First-principles data

| crystal | symmetry | system | theory | calculated energy band gap [eV] | experiment |
|---|---|---|---|---|---|
| Sr2AuC | No. 63 | (001)-oriented surface, slab thickness = 12.5 Å | LDA | 0.00 | - |
| ZrSiSe | P4/nmm | (101) surface, 13.2 Å film | LDA | 0.00 | - |
| B3N2P | No. 44 | (100)-oriented surface, slab thickness = 4.1 Å | HSE06@PBE | 0.81 | - |
| InGaSSe | No. 160 | isolated sheet, 1-layer-thick film | HSE03 | 2.06 | - |
| GaAl5Sb6 | No. 6 | - | HSE06@PBE | 1.44 | - |
| NaLiAl2Se4 | No. 20 | (010)-oriented surface, slab thickness = 9.6 Å | HSE06@PBE | 2.00 | - |
| Cd3SSe2 | No. 36 | - | HSE06 | 1.68 | - |
| CdZn4SSe4 | No. 44 | (100)-oriented surface, slab thickness = 4.0 Å | GGA-PBEsol | 2.35 | - |
| CdHgTe2 | No. 26 | - | r²SCAN | 0.32 | - |
| 2H-tungsten ditelluride | - | isolated sheet, 1-layer-thick film | revPBE | 1.14 | WTe2 (1T' monolayer, Pmn21): band gap = 0.06 eV (monolayer, film, ARPES) |
| Rh3Se8 | No. 148 | - | r²SCAN | 0.00 | - |
| wurtzite indium nitride | No. 186 | (10-10)-oriented surface, slab thickness = 12.2 Å | LDA | 0.20 | bulk InN (P63mc): band gap = 0.7 eV (approximate) |
| In3Al2GaN6 | No. 8 | (010)-oriented surface, slab thickness = 14.9 Å | PBE0@PBE | 2.42 | - |
| Ge3Si | No. 186 | (10-10)-oriented surface, H-terminated 6.9 Å slab | GGA-PBE | 1.06 | - |
| indium sulfide | No. 167 | (0001)-oriented surface, slab thickness = 8.9 Å | PBE0@PBE | 3.37 | bulk In2S3 (I41/amd): band gap = 2.12 eV (powder, optical characterisation) |
| Nb3Co8 | No. 12 | (100)-oriented surface, slab thickness = 4.0 Å | GGA-PBE | 0.00 | - |
| Cd3ZnSeS3 | No. 25 | - | HSE06@PBE | 1.91 | - |
| SnSiC2 | No. 160 | - | GGA-PBEsol | 0.88 | - |
| HfTiS2Se2 | No. 10 | isolated sheet, 3L | GGA-PBEsol | 0.00 | - |
| In2GaN3 | I-4m2 | - | HSEsol | 0.84 | - |
| ScGa2AlO6 | No. 146 | - | GW (G₀W₀@PBE) | 5.28 | - |
| chalcopyrite copper aluminum ditelluride | - | (110)-oriented surface, slab thickness = 4.2 Å | PBE+D3(BJ) | 1.73 | bulk CuAlTe2 (chalcopyrite, I-42d): band gap = 2.06 eV (300 K) |
| LiCl | P63mc | (10-10) surface, 13.6 Å film | GGA-PBE | 5.76 | bulk LiCl (phase not stated): band gap = 9.4 eV (minimum gap) |
| monoclinic sodium hydroxide | No. 11 | (010)-oriented surface, slab thickness = 8.4 Å | r²SCAN | 3.28 | - |